Computed values

Task: estimate the HISS result for MnCo3Ga4 [No. 123].
Answer: magnetization M 1.09 μB/atom

When Fe4N (Pm-3m) is measured, the saturation moment per atom is 1.772 μB (powder, magnetization).
Q: What does DFT (PBEsol) give for gamma′-Fe4N [Pm-3m]?
A: The magnetization M is 1.54 μB/atom.

Q: What does DFT (PBEsol) give for Fe3Pt2Pd [No. 123]?
A: The magnetization M is 1.62 μB/atom.

Q: What does DFT-LDA give for NiPt5Fe2 [I4/mmm] (-3.6% biaxial strain in the (001) plane, other dimensions held)?
A: The magnetization M is 1.04 μB/atom.

Task: estimate the DFT-LDA result for V2Se5 [No. 11].
Answer: magnetization M 0.17 μB/atom

Q: What does DFT-LDA give for FeNi5Ga2 [No. 139]?
A: The magnetization M is 0.47 μB/atom.

Q: What does HISS give for MnPt5 [No. 65] (+1% biaxial strain in the (010) plane)?
A: The magnetization M is 1.09 μB/atom.

Q: What does DFT (PBEsol) give for FeAuF6 [No. 148] (+0.8% biaxial strain in the (10-10) plane)?
A: The magnetization M is 0.38 μB/atom.

Q: What does r2SCAN+rVV10 give for InFeCl6 [P-1]?
A: The magnetization M is 0.00 μB/atom.

Task: estimate the DFT (PBEsol) result for Ba2CoGe [No. 8] (remark: doubtful).
Answer: magnetization M 0.12 μB/atom

Task: estimate the r2SCAN meta-GGA result for Co2Fe3 [No. 12].
Answer: magnetization M 2.40 μB/atom

Task: estimate the AM05 result for chromium(III) selenide [No. 167].
Answer: magnetization M 1.20 μB/atom

Q: What does HSE06 hybrid DFT give for K2MoOBr5 [No. 107]?
A: The magnetization M is 0.11 μB/atom.

Q: What does r2SCAN+rVV10 give for Ti3VCr2N6 [C2/m]?
A: The magnetization M is 0.53 μB/atom.

Q: What does TM give for VFe2ScN [No. 123]?
A: The magnetization M is 0.19 μB/atom.

Task: estimate the r2SCAN meta-GGA result for MoPd6Al [P4/mmm].
Answer: magnetization M 0.15 μB/atom